Computed values

DFT (LDA) run on beta-quartz silicon dioxide finished: calculated bandgap = 5.4 eV; vs expt.: SiO2 (α-quartz, P3121): band gap 8.9 eV
hybrid DFT (HSE06) run on tantalum phosphide (I4_1md), uniaxial strain ε = -2% along [001] finished: calculated bandgap = 0.0 eV; vs expt.: unstrained TaP (I41md): band gap 0 eV (metallic, no gap)